At the r2SCAN level, BiCo₅Y₁₂ (Immm) shows a formation energy per atom of -0.21 eV/atom.
According to PBEsol, NbCrCaSrO₆ (Pc) has a formation energy per atom of -2.82 eV/atom.
At the r2SCAN+rVV10 level, Ag₂GeTeS₂ (Cc) shows a formation energy per atom of -0.18 eV/atom.
According to r2SCAN+rVV10, Ba2GeSb2 (P21/c) has a formation energy per atom of -0.98 eV/atom.
According to r2SCAN, Sn₃Ba₂S₈ (C2/m) has a formation energy per atom of -1.08 eV/atom.
According to r2SCAN+U, CaMgTi2O6 (R3) has a formation energy per atom of -3.30 eV/atom.
According to PBEsol, GaHf₂C (P6₃/mmc) has a formation energy per atom of -0.81 eV/atom.
At the r2SCAN level, Zn₅MnZr₆ (Immm) shows a formation energy per atom of -0.25 eV/atom.
According to HSE06, AlNdSrO₄ (Cmcm) has a formation energy per atom of -3.23 eV/atom.
At the HSE06 level, lithium bismuthate (Pccn) shows a formation energy per atom of -1.17 eV/atom.
At the r2SCAN level, Ir₂Tb₂Si (C2/c) shows a formation energy per atom of -1.05 eV/atom.
According to r2SCAN+rVV10, Au₇Mg (Fm3̄m) has a formation energy per atom of -0.17 eV/atom.
At the r2SCAN+U level, orthorhombic CoLa₂O₄ shows a formation energy per atom of -3.03 eV/atom.
According to r2SCAN, Hg₃Pd₂Sc₃ (P6̄2m) has a formation energy per atom of -0.66 eV/atom.
At the r2SCAN level, ScPd5Ge (P4/mmm) shows a formation energy per atom of -0.76 eV/atom.
According to r2SCAN+rVV10, Ba3In2O5Cl2 (I4/mmm) has a formation energy per atom of -2.60 eV/atom.
At the r2SCAN level, Al₂CoMn (I4/mmm) shows a formation energy per atom of -0.35 eV/atom.
According to r2SCAN, WScB₃ (Cmcm) has a formation energy per atom of -0.73 eV/atom.
According to r2SCAN+rVV10, K2CuCl5 (Pnma) has a formation energy per atom of -1.47 eV/atom.
At the r2SCAN level, Bi₃PbMg₅Li₃ (R3m) shows a formation energy per atom of -0.43 eV/atom.
At the HSE06+D3 level, YInS3 (Cmc21) shows a formation energy per atom of -1.52 eV/atom.
According to r2SCAN+rVV10, ordered Ga₁.₅Al₀.₅O₃ (R3̄) has a formation energy per atom of -2.40 eV/atom.
According to r2SCAN, SnPt₅Si (P4/mmm) has a formation energy per atom of -0.57 eV/atom.
At the r2SCAN level, VBi₈Sb₇O₃₂ (P1̄) shows a formation energy per atom of -1.56 eV/atom.
At the r2SCAN level, Dy₄Se₇ (Pban) shows a formation energy per atom of -1.94 eV/atom.
At the r2SCAN level, SnHgSe (C2/m) shows a formation energy per atom of -0.27 eV/atom.
According to r2SCAN+U, rutile tin dioxide (no spin) has a formation energy per atom of -1.97 eV/atom. Experiment gives SnO2 (P42/mnm) a formation enthalpy of -577.6 kJ/mol, or -1.995 eV/atom (298 K).
At the r2SCAN+rVV10 level, NiCe (Cmcm) shows a formation energy per atom of -0.23 eV/atom. In experiments on it, the formation enthalpy is -60.6 kJ/mol (powder, high-temperature direct synthesis calorimetry).
According to r2SCAN+rVV10, cobalt diarsenide (P2₁/c) has a formation energy per atom of -0.31 eV/atom. Experimentally, CoAs2 (P21/c) has a formation enthalpy of -92.1 kJ/mol.
At the r2SCAN+U level, Ba24ZnV7O40 (I-4m2) shows a formation energy per atom of -2.91 eV/atom.
At the r2SCANh level, Al₇Ga₂₄BN₃₂ (P1) shows a formation energy per atom of -0.88 eV/atom.
According to r2SCAN, Ni₆Ce₃Si₂ (Im3̄m) has a formation energy per atom of -0.55 eV/atom.